Computed values

cesium silver bismuth bromide in No. 123, ordered, space group P4/mmm, 67% unlike pairs
functional: DFT-PBEsol
energy relative to the Fm-3m order: 33.31 meV/atom

K2GdNb5O15 in Cmmm
functional: PBE+U
net moment: 0.30 μB per atom

In2PAs in P3m1, P3m1 order with 38% unlike pairs
functional: PET-OMat-S (machine-learned potential)
energy relative to the P3m1 order with 25% unlike pairs: 0.114 meV/atom

MgGePBi in No. 160, ε_[1-100] = -0.8%, uniaxial
functional: PBE+D3(BJ)
mean Fermi velocity: 7.687 10⁵ m/s

Zr2CSn MAX phase, -1.5% isotropic strain within the (0001) plane
functional: SCAN
calculated band gap: 0.00 eV

NiPt2IrSi4 in No. 6, -4.5% isotropic strain within the (001) plane
functional: PET-OMat-S (machine-learned potential)
volume: 13.7 Å³ per atom

AuAgSn2 in P-3m1
functional: DFT (LDA)
calculated band gap: 0.00 eV

Hf2FeTlF11 in No. 12
functional: DFT (r2SCAN)
largest spin moment on one atom: 3.740 μB

ZnHgCdS3 in No. 156
functional: PW91
calculated smallest direct gap: 0.441 eV

ordered TlCl0.75Br0.25 in No. 47
functional: DFT (LDA)
volume: 26.1 Å³ per atom

AlInSc2N4 in No. 10
functional: DFT-PBEsol
static permittivity: 50.7

PdCs2Br3Cl in No. 38
functional: hybrid DFT (HSE06)
calculated band gap: 2.85 eV

ordered Ge1.5Si1.5N4 in No. 5, -1% isotropic strain within the (010) plane
functional: DFT-PBE
mean electron mass: 0.36 electron masses

Cd2Si2S3Te3 in No. 12
functional: rev-vdW-DF2
energy of formation: -0.22 eV per atom

GaLuO3 in R32
functional: DFT-PBE
mean electron mass: 0.30 electron masses

Pt3Fe in No. 123
functional: DFT-PBE
density of states within about 0.4 eV of the Fermi level: 0.925 states/eV per atom
largest spin moment on one atom: 3.302 μB
experiment: Pt3Fe (Cu3Au type, Pm-3m): ordered moment 3.3 μB (for Fe, atomically ordered, neutron diffraction)

cesium hexafluoroarsenate in No. 148
functional: DFT-PBE
density: 3.501 g/cm³
mean distance to the nearest neighbour: 1.969 Å
lattice constant c: 8.173 Å
mean distance from the As site to its 6 nearest neighbours: 1.789 Å
experiment: c = 8.05 Å (single crystal, single-crystal X-ray diffraction)

Sn2CSi5 in No. 35, ε_[100] = -3%, uniaxial
functional: DFT-PBEsol
uniaxial stress, positive in tension: -2.235 GPa

Co7Ir3 in No. 156, 5 GPa
functional: rev-vdW-DF2
density of states within about 0.2 eV of the Fermi level: 1.064 states/eV per atom
spin polarisation near the Fermi level: -20.45 %
largest spin moment on one atom: 1.628 μB

Ge2COS in Cc, +1.5% biaxial strain in the (001) plane, other dimensions held
functional: DFT-PBE
calculated band gap: 1.36 eV

BiLiCs2Br6 in No. 123
functional: PET-OMat-S (machine-learned potential)
remark: without LO-TO splitting
top optical phonon: 181 cm⁻¹

niobium pentoxide in No. 59
functional: CHGNet 0.3.0 (machine-learned potential)
volume: 14.6 Å³ per atom
experiment: Nb2O5 (C2/c): volume 11.91 Å³/atom (diffraction)

ScGe2SbTe5 in No. 156, ε_[1-100] = +0.8%, uniaxial
functional: DFT (LDA)
volume: 28.1 Å³ per atom

TaNbC2 in P-3m1
functional: DFT-PBE
volume: 11.8 Å³ per atom